## BN (Fmm2), sheet, 3 layers
PBE0@PBE results
calculated E_g: 5.89 eV
measured: BN (hexagonal, trilayer, P63/mmc): band gap = 6.2 eV (few layers, doped, 3 layers, 4.7 K, scanning tunnelling spectroscopy)